First-principles data

At the PET-OMat-S+D3(BJ) (machine-learned potential) level, lithium hydroxide (P4/nmm, No. 129) (-1% equibiaxial strain in (001)) shows a V/N of 8 Å3/atom. Measurements on unstrained LiOH (P4/nmm) find a volume of 9.08 Å³/atom (diffraction).
At the PET-OMAD-S (machine-learned potential) level, SnSi4Ge5 (I-4m2, No. 119) (+1.5% equibiaxial strain in (001)) shows a V/N of 23 Å3/atom.
According to PBE+D3(BJ), bismuth selenide (Pnma, No. 62) has a V/N of 27 Å3/atom. In the lab, it shows a volume of 28.11 Å³/atom (diffraction).
According to DFT-PBE, HoCo4Pb6 (I-42m, No. 121) has a V/N of 21 Å3/atom.
At the PET-OMat-S+D3(BJ) (machine-learned potential) level, ZnHgI4 (P-4m2, No. 115) (+2.4% equibiaxial strain in (001)) shows a V/N of 38 Å3/atom.
At the DFT-r2SCAN level, cesium tetrabromozincate (Pnma, No. 62) (+1.5% [010] uniaxial strain) shows a V/N of 39 Å3/atom. When unstrained Cs2ZnBr4 (Pnma) is measured, the volume is 38.24 Å³/atom (diffraction).
According to DFT-r2SCAN, Ta7NbC2N2 (Pm, No. 6) has a V/N of 14 Å3/atom.
According to DFT-PBEsol, Pt2Pd2GeSi3 (Pm) (-1% biaxial strain in the (001) plane) has a V/N of 15 Å3/atom.
According to PET-OMat-S (machine-learned potential), ZrGa12 (Fm-3m, No. 225) has a V/N of 23 Å3/atom.
At the DFT-PBE level, wurtzite lithium chloride (at a pressure of 4 GPa) shows a V/N of 18 Å3/atom. Experimentally, LiCl (Fm-3m) at ambient pressure has a volume of 17.00 Å³/atom (diffraction).
At the PET-MAD-S 1.6 (machine-learned potential) level, InAl3N4 (P3m1, No. 156) shows a V/N of 12 Å3/atom.
According to DFT-PBE, In4AsSb3 (P-4m2) (at 1 GPa) has a V/N of 34 Å3/atom.